Computed values

CsCl-type AgLi / PBE / electronic density of states near the Fermi level (within about 0.2 eV) 0.295 states/eV per atom / avg. Fermi velocity v$_F$ 10.09 10⁵ m/s
K2TaNbO6 (P4/mmm), neutral O vacancy (next to 2 Nb), 30-atom cell, from the pure elements / MACE-MPA-0 (machine-learned potential) / formation energy 4.65 eV
AlC$_2$Ta$_2$Ti (P3m1, trigonal), Nb$_{Ta}$ defect (site 2 of 4), doped with 25% niobium / r2SCAN / electronic density of states near the Fermi level (within about 0.4 eV) 0.326 states/eV per atom
γ-copper(I) chloride(110), 5.6-Å-thick slab / PBEsol / conduction band minimum below the vacuum level 3.89 eV
Ni2GeSi (P21), (001) surface, 13.7 Å film / PBE / computed electronic band gap 0.00 eV
Ga3Al2PSb4 (Imm2) / PBE / computed electronic band gap 0.34 eV
rock-salt SnTe (Fm-3m), (001) surface, 6.3 Å film / HSE06 / VBM depth below vacuum 3.95 eV
2H-SSeW, ultrathin sheet, layer count 2 / PBE+D3(BJ) / computed lowest direct band-gap energy E$_{dir}$ 1.197 eV [lab value: SSeW (alloy, P63/mmc): optical gap = 1.77 eV (1 layer, micro-photoluminescence peak)]